{"compound": "SbB₄P₃As₂", "space_group": "R3m", "system": "at 6 GPa", "method": "vdW-DF2", "volume per atom [Å^3/atom]": 15.4}
{"compound": "CaEu2La3Zn3In3", "space_group": "Imm2", "method": "GGA-PBEsol", "electronic density of states near the Fermi level (within about 0.4 eV) [states/eV per atom]": 1.554, "degree of spin polarisation around EF [%]": 57.23, "highest phonon frequency at q = 0 for the cell used in the calculation [cm-1]": 171.5, "maximum local spin moment [Bohr magnetons]": 6.879, "enthalpy of mixing ΔH_mix from the F-43m end members CaLaZnIn and EuLaZnIn [meV/atom]": 3.450}
{"compound": "As₃PTe₆", "space_group": "Pm", "method": "r2SCAN+D3(BJ)", "remark": "doubtful: the cells may differ in a second way, such as a distortion that only some of them made, so their differences needn't come from the stated change", "volume per atom [Å^3/atom]": 28.1}
{"compound": "ZnTlF6", "space_group": "P-1", "method": "HSE06+D3(BJ)", "formation enthalpy [eV/atom]": -1.65}
{"compound": "ScZn₂NiB", "space_group": "P4/mmm", "method": "SevenNet-0 (machine-learned potential)", "formation enthalpy [eV/atom]": -0.19}
{"compound": "Sr2PdPtGe6", "space_group": "Amm2", "method": "GGA-PBEsol", "volume per atom [Å^3/atom]": 20.2}
{"compound": "lithium niobate-type MgTiO₃", "method": "LDA", "volume per atom [Å^3/atom]": 9.9, "measured": "MgTiO3 (R-3): volume 10.25 Å³/atom (diffraction)"}
{"compound": "CsLiSnBr4Cl2", "space_group": "C2", "method": "r²SCAN", "highest phonon frequency at q = 0 for the cell used in the calculation [cm-1]": 293.1, "enthalpy of mixing ΔH_mix from the P312 end members CsLiSnCl₆ and CsLiSnBr₆ [meV/atom]": -0.766}
{"compound": "BaCaY₄O₈", "space_group": "F-43m", "method": "r2SCAN+D3(BJ)", "electron effective mass [m0]": 0.47}
{"compound": "TiAsH", "space_group": "F-43m", "method": "r²SCAN", "electronic density of states near the Fermi level (within about 0.2 eV) [states/eV per atom]": 0.704, "average vF [10⁵ m/s]": 2.151}
{"compound": "SrZn₂AlGe", "space_group": "I4mm", "method": "GGA-PBEsol", "volume per atom [Å^3/atom]": 19.8}
{"compound": "LaAg₂Al₂", "space_group": "I4/mmm", "system": "+1% uniaxial strain along [110]", "method": "r²SCAN", "average transverse strain [%]": -0.333}
{"compound": "SnPbSeTe", "space_group": "Pmc2₁", "method": "HSE", "remark": "doubtful: it includes the strain energy of another functional's geometry", "formation enthalpy [eV/atom]": -0.41}
{"compound": "SiGeSe₄O₁₂", "space_group": "P-1", "method": "r2SCAN+D3(BJ)", "formation enthalpy [eV/atom]": -1.32}
{"compound": "orthorhombic NiGe", "space_group": "Pnma", "method": "PBEsol+DMFT", "largest lasting magnetic moment of any d shell in the paramagnetic regime [Bohr magnetons]": 0.039, "largest instantaneous d-shell magnetic moment [Bohr magnetons]": 0.985, "QP mass enhancement": 1.157}
{"compound": "Ru₂Rh", "space_group": "P6₃/mmc", "method": "vdW-DF-cx", "volume per atom [Å^3/atom]": 13.5}